vdW-DF-cx run on strontium orthosilicate (Sr2SiO4) (Fddd, orthorhombic), (010) facet, slab thickness = 5.1 Å finished: computed band-gap energy = 2.75 eV
DFT-PBEsol run on Hf2Nb2Zn (I4/mmm, tetragonal), (110) facet, slab thickness = 7.0 Å finished: computed band-gap energy = 0.00 eV
DFT-HSE06 run on CoHfRhSc (F-43m, cubic), (110) facet, slab thickness = 4.5 Å finished: computed band-gap energy = 0.00 eV
DFT-HSE06 run on Al2Mo4W (R3m, rhombohedral) finished: computed band-gap energy = 0.00 eV
DFT-HSE06 run on Ga3PtRu2 (P4/mmm, tetragonal) finished: computed band-gap energy = 0.00 eV
HSE12s run on AuCuSn2 (R-3, rhombohedral) finished: computed band-gap energy = 0.00 eV
AM05 run on Pd2Y3Zn (P-3m1, trigonal) finished: computed band-gap energy = 0.00 eV
DFT-HSE06 run on RhRuSnZn (F-43m, cubic), (110) facet, slab thickness = 4.4 Å finished: computed band-gap energy = 0.00 eV
AM05+SOC run on Co6Sc4TaZr (I4/mmm, tetragonal) finished: computed band-gap energy = 0.00 eV
DFT-HSE06 run on MoRuV (P4/nmm, tetragonal), (100) facet, slab thickness = 6.0 Å finished: computed band-gap energy = 0.00 eV
DFT-HSE06 run on Mg8Bi (I4/mmm), (100) surface, 19.4 Å film finished: computed band-gap energy = 0.00 eV
DFT-HSE06 run on Ca2Pd2Ga (C2/c), (100) surface, 19.1 Å film finished: computed band-gap energy = 0.00 eV
RS-DDH run on SrAl2Ge2O8 (P-3) finished: computed band-gap energy = 7.45 eV
DFT-HSE06 run on RaS2 (C2/c, monoclinic), (010) facet, slab thickness = 7.2 Å finished: computed band-gap energy = 2.52 eV
r2SCAN+SOC run on PTeY2 (P63/mmc, hexagonal) finished: computed band-gap energy = 0.00 eV
GAM run on O6ScTaTi (P42nm, tetragonal), (100) facet, slab thickness = 4.7 Å finished: computed band-gap energy = 3.33 eV
HISS run on Mg2LaZn2, (100) film, about 9 Å thick (on the ordered crystal's own axes), with Ce for the outermost La finished: computed band-gap energy = 0.00 eV
DFT-HSE06 run on MnNi5 (P-62m), (10-10) surface, 7.4 Å film finished: computed band-gap energy = 0.00 eV
TM run on NbNiSi2 (P4/nmm), (100) surface, 3.5 Å film finished: computed band-gap energy = 0.00 eV
HISS run on CrAsTe (P213), (001) surface, 12.5 Å film finished: computed band-gap energy = 0.92 eV
DFT-PBEsol run on NaCl-type plutonium monotelluride, (110) facet, slab thickness = 10.9 Å finished: computed band-gap energy = 0.00 eV
LAK run on KNa2VSe4 (I-42m), (100) surface, 11.2 Å film finished: computed band-gap energy = 1.34 eV
HISS run on Al2Cr (I41/amd, tetragonal), (001) facet, slab thickness = 11.5 Å finished: computed band-gap energy = 0.00 eV
HISS+SOC run on AuZr3 (P4/mmm, tetragonal), (110) facet, slab thickness = 11.3 Å finished: computed band-gap energy = 0.00 eV; vs experiment: bulk AuZr3 (Pm-3n): band gap 0 eV (a metal, no gap)
DFT-HSE06 run on BPt2Rh (Pmmn, orthorhombic), (100) facet, slab thickness = 6.9 Å finished: computed band-gap energy = 0.00 eV
DFT-HSE06 run on AsCdInS (R3m, rhombohedral) finished: computed band-gap energy = 0.85 eV
DFT-HSE06 run on Ga2PdY2 (C2/m, monoclinic) finished: computed band-gap energy = 0.00 eV
DFT-HSE06 run on Au2Zn4Zr3 (C2/m, monoclinic), (001) facet, slab thickness = 21.0 Å finished: computed band-gap energy = 0.00 eV
TM run on rutile hafnium dioxide (P42/mnm, tetragonal) finished: computed band-gap energy = 3.98 eV; vs experiment: HfO2 (phase not stated): band gap 5.8 eV (approximate value)
DFT-HSE06 run on Al3MoRu4 (I4/mmm, tetragonal), (100) facet, slab thickness = 6.4 Å finished: computed band-gap energy = 0.00 eV
r2SCAN-L run on Ti2V2C3 (C2/m) finished: computed band-gap energy = 0.00 eV
r2SCAN+D3(BJ)-ATM run on BrK3O (P4/mbm, tetragonal), (100) facet, slab thickness = 18.2 Å finished: computed band-gap energy = 0.89 eV